Simulation summary

crystal & functional & remark & highest-frequency Γ mode without LO–TO splitting [1/cm] & lab value \\
\hline
perovskite rubidium cobalt fluoride & HSEsol & without LO-TO splitting & 394 & highest zone-centre phonon 372.6 cm⁻¹ (infrared reflectivity fit) \\